DFT results

crystal; symmetry; case; functional; remark; formation energy [eV/atom]; measured
orthorhombic Nb2Se5; #55; -; LDA; doubtful: it includes the strain energy of another functional's geometry; -0.3; -
fluorite-type GeO2; -; -; r2SCAN+D3(BJ); doubtful: it includes the strain energy of another functional's geometry; -1.1; GeO2 (P3121): formation enthalpy = -550 kJ/mol (298 K, thermochemical tables)
TbFeCu4Sn; Pnma; -; GGA-PBE; -; -0.2; -
cubic ordered In0.75Ga0.25P; #217; -; r²SCAN; -; 0.1; -
monoclinic Ta4WTi2C7; #8; -; WC; doubtful: it includes the strain energy of another functional's geometry; -0.7; -
tetragonal LaBiAl2O6; #121; -; LDA; doubtful: it includes the strain energy of another functional's geometry; -3.0; -
orthorhombic YLaAl2Si2; #44; -; PET-OMat-S (machine-learned potential); -; -0.6; -
rhombohedral HfSnNO; #160; -; GGA-PBEsol; -; -1.7; -
hexagonal TaPbS2; #194; -; PBE+SOC; doubtful: it includes the strain energy of another functional's geometry; -0.8; -
tetragonal CuCoAl2; #139; -; PET-OMat-S (machine-learned potential); -; -0.4; -
orthorhombic Nb2W3; #69; -; PET-MAD-S 1.6 (machine-learned potential); -; 0.0; -
trigonal Ce2HfO6; #164; -; GGA-PBE; doubtful: it includes the strain energy of another functional's geometry; -3.4; -
hexagonal Ni6Ge2Si; #174; -; PET-OMat-S (machine-learned potential); -; -0.4; -
Ga6N5P; Cm; -; PBEsol+D3; -; -0.6; -
FeCoSi4; Fd-3m; -; r²SCAN; -; -0.2; -
colquiriite-type LiCaGaF6; -; -; PET-MAD-S 1.6 (machine-learned potential); -; -3.5; -
tetragonal ordered Sn0.0625Ge0.0625Si0.875; #115; -; PET-OMat-S (machine-learned potential); -; 0.0; -
trigonal ordered HfS0.5Se1.5; #164; P-3m1 configuration, 25% heteroatomic pairs; MACE-MPA-0+D3(BJ) (machine-learned potential); -; -1.5; -
tetragonal NiSi2; #139; -; GGA-PBEsol; -; -0.1; NiSi2 (Fm-3m): formation enthalpy = -92.9 kJ/mol, or -0.321 eV/atom (298 K)
ZrTiN2; P4/mmm; -; r²SCAN; -; -1.9; -
monoclinic W2Sn2S5Se3; #8; -; revTPSS; doubtful: it includes the strain energy of another functional's geometry; -0.4; -
orthorhombic HFeS2; #63; -; r²SCAN; doubtful: it includes the strain energy of another functional's geometry; -0.1; -
Sn2ZrSe6; -; sheet; PET-OMAD-S (machine-learned potential); -; -0.6; -
Ta2WCN2; Pm; -; r²SCAN; -; -0.8; -
cubic Li2AgSn; #225; -; GGA-PBEsol; -; -0.3; -
monoclinic CsFe4O5F; #12; -; PBE+U; -; -1.5; -
tetragonal BiSbO4; #115; -; vdW-DF-C09; doubtful: it includes the strain energy of another functional's geometry; -1.2; -
hexagonal Ga2BiCl; #187; -; rev-vdW-DF2; -; -0.3; -
tetragonal Fe4Co3Pt; #123; -; GGA-PBEsol; doubtful: it includes the strain energy of another functional's geometry; 0.0; -
monoclinic SnBeS2; #8; -; MACE-MPA-0+D3(BJ) (machine-learned potential); -; -0.6; -
HfZrCrN3; Imm2; -; GGA-PBE; doubtful: it includes the strain energy of another functional's geometry; -1.3; -
tetragonal AgCuAl; #107; -; GGA-PBE; -; -0.1; -